1. Rb2Mn3S4 [#72], neutral V_S center, supercell size: 36 atoms: SOGGA11 (remark: not the ground state) net spin magnetisation per cell 60 Bohr magnetons, maximum local spin moment 4.389 Bohr magnetons
2. SrInP [#156], neutral V_Sr center, supercell size: 27 atoms: DFT (r2SCAN) avg. 1NN radial relaxation around the defect (+ outward, − inward) 0.062 Å, maximum atomic displacement in the host lattice 0.097 Å
3. Si4SOSe6 [#8]: DFT (r2SCAN) (remark: doubtful: it includes the strain energy of another functional's geometry) excess enthalpy over a mechanical mixture of C2/m Si2SSe3 and C2/m Si2OSe3 -6.068 meV atom⁻¹
4. K8Na3Tl13 [#166], neutral V_K center (16-fold site), supercell size: 24 atoms: r2SCAN+SOC (remark: doubtful: the average over energy may be far from the value at the Fermi level itself, and can even change the other way) density of states N(E) averaged over approximately E_F ± 0.4 eV 0.356 states/eV per atom
5. YPt2Cu2(100) slab [#139], 5.6-Å-thick slab: HSE12s (remark: doubtful) density of states N(E) averaged over approximately E_F ± 0.2 eV 0.229 states/eV per atom
6. LiNi2P2 [#139], Mg_Li center, 1 of 5 replaced: mBEEF density of states N(E) averaged over approximately E_F ± 0.4 eV 0.481 states/eV per atom
7. MgHfPt2Bi2 [#43], Zr_Hf center, 1 of 4 replaced: DFT (r2SCAN) unit-cell parameter a 9.166 Å, b 9.169 Å, unit-cell parameter c 12.99 Å, average bond length at the dopant site (4 nearest neighbors) 2.761 Å, ΔV/V (per-atom volumes) 0.142 %
8. IrAg8 [#139], neutral V_Ag center (next to 10 Ag and 2 Ir), 27-atom cell, Ir-rich growth conditions: DFT (r2SCAN) formation enthalpy 1.35 eV
9. InAlPSb [P3m1]: hybrid DFT (HSE06) unit-cell parameter a 4.241 Å, unit-cell parameter c 14.02 Å, ρ_calc 4.477 g/cm³, average nearest-neighbor distance 2.540 Å, shortest nearest-neighbor distance 2.376 Å
10. beta′-MoO3 [#14], P_Mo center (4-fold site), 1 of 8 replaced: hybrid DFT (HSE06) (remark: doubtful) calculated largest energy gap near the Fermi level 1.726 eV; vs experiment: undoped MoO3 (orthorhombic alpha-MoO3, Pnma): band gap = 3.2 eV
11. ordered AuInTe1.75Se0.25 [#8]: DFT (LDA) (remark: doubtful: it includes the strain energy of another functional's geometry) ΔH_f -0.13 eV per atom
12. hexagonal W2N3, Nb_W center, 1 of 16 replaced: DFT (r2SCAN) density of states N(E) averaged over approximately E_F ± 0.4 eV 0.354 states/eV per atom
13. NaCaVO4 [#63], Ti_V center, 1 of 4 replaced: DFT (PBEsol) substitutional energy 1.51 eV
14. ordered Ga0.25In0.75Sb0.5P0.25As0.25 [#6]: DFT (r2SCAN) average distance between Sb and its 4 nearest neighbours 2.756 Å
15. L12 FePd3, Zr_Pd center, 1 of 24 replaced: DFT (PBEsol) unit-cell parameter a 3.841 Å, average bond length at the dopant site (12 nearest neighbors) 2.748 Å, ΔV/V (per-atom volumes) 1.168 %
16. Y2PtSi3 [#69], neutral V_Y center (next to 4 Pt and 8 Si), relative to the pure elements, supercell of 24 atoms: DFT (r2SCAN) formation enthalpy 4.39 eV
17. WPt3Cu2(110) slab [#123], 7.8-Å-thick slab: DFT (PBEsol) work function φ 5.14 eV
18. Ti6RhCu(100) slab [#139], 10.6-Å-thick slab: DFT (PBEsol) E_surf 2.07 J/m^2
19. Ba2AuZn3 [#69], Cu_Au center, 1 of 4 replaced: r2SCAN+SOC substitutional energy 1.53 eV
20. ordered Hf0.75Zr0.25O2 [#121], Sc_Zr center, 1 of 5 replaced: HLE16 calculated largest energy gap near the Fermi level 4.473 eV, calculated energy of the lowest unoccupied state relative to the highest occupied state 0.000 eV
21. ordered Ga0.125Al0.875As0.5Sb0.5 [#160], S_Sb center (site 2 of 4), 1 of 12 replaced: DFT (r2SCAN) unit-cell parameter a 4.178 Å, unit-cell parameter c 81.74 Å, average bond length at the dopant site (4 nearest neighbors) 2.474 Å, ΔV/V (per-atom volumes) -1.076 %
22. BeHgGeSe4 [#82], neutral Ge_Be center, relative to the pure elements, supercell of 35 atoms: DFT (r2SCAN) formation enthalpy 2.38 eV
23. La3SiC2O9F3 [#38]: hybrid DFT (HSE06) calculated electronic band gap 6.69 eV
24. PtGeTe [P213], neutral Ge vacancy, 24-atom cell, from the pure elements: MACE-MPA-0+D3(BJ) (machine-learned potential) formation enthalpy 2.54 eV